{"compound": "Ca4Ni4Cd", "space_group": "C2/m, monoclinic", "method": "r2SCAN", "volume [Å³/atom]": 21}
{"compound": "AgAlO2", "space_group": "Pna21, orthorhombic", "system": "under uniaxial strain of +0.5% in the [010] direction", "method": "PET-MAD-S 1.6+D3(BJ) (machine-learned potential)", "volume [Å³/atom]": 13, "experiment": "unstrained AgAlO2 (Pna21): volume 12.73 Å³/atom (diffraction)"}